DFT results

| compound | space group | case | functional | remark | maximum zone-center phonon frequency (no LO-TO splitting) [cm^-1] | lab value |
|---|---|---|---|---|---|---|
| NaBeAs | P-6m2 | - | PBEsol+D3(BJ) | without LO-TO splitting | 616 | - |
| ordered In2S2Te0.5Se0.5 | Imm2 | sheared by +3% between the [010] and [001] axes | DFT (r2SCAN) | without LO-TO splitting | 346 | - |
| HfPd2Au | I4/mmm | - | DFT (r2SCAN) | without LO-TO splitting | 177 | - |
| K2CdGeSe4 | I-42m | - | r²SCAN+D3(BJ) | without LO-TO splitting | 275 | - |
| half-Heusler NaZnSb | - | - | DFT (LDA) | without LO-TO splitting | 200 | - |
| ordered In0.25Ga0.5Al0.25Sb | R3m | - | PET-MAD-S 1.6 (machine-learned potential) | without LO-TO splitting | 317 | - |
| ordered PbSnS0.5Se1.5 | Pmm2 | -0.75% axial strain in the [010] direction | DFT (PBEsol) | without LO-TO splitting | 178 | - |
| Y4Se3SCl4 | Fmm2 | sheared by +0.75% between the [100] and [001] axes | rVV10 | without LO-TO splitting | 271 | - |
| Rb2PdF5 | P4/mmm | under 2.5 GPa | hybrid DFT (HSE06) | without LO-TO splitting | 555 | - |
| ordered BeHg0.5Zn1.5O3 | P3m1 | - | DFT (r2SCAN) | without LO-TO splitting | 1008 | - |
| In6P5Sb | P3m1 | - | PET-OMat-S (machine-learned potential) | without LO-TO splitting | 312 | - |
| ZrO2 | P4_2/nmc | - | DFT (r2SCAN) | without LO-TO splitting | 647 | highest zone-centre phonon 648 cm⁻¹ (tetragonal, powder, Raman spectroscopy) |
| Hf2TiSiO8 | I-4m2 | under 6 GPa | DFT (r2SCAN) | without LO-TO splitting | 1003 | - |
| ordered Ga0.2Al0.8As | I-4m2 | - | MACE-MPA-0 (machine-learned potential) | without LO-TO splitting | 350 | - |
| FrK3Br4 | Cmmm | - | DFT (r2SCAN) | without LO-TO splitting | 132 | - |
| HgTe | P4_2/mnm | +1% (001) biaxial strain | DFT (r2SCAN) | without LO-TO splitting | 133 | HgTe (zinc blende, F-43m): highest zone-centre phonon 116 cm⁻¹ (film, 1.5 K, resonant Raman scattering) |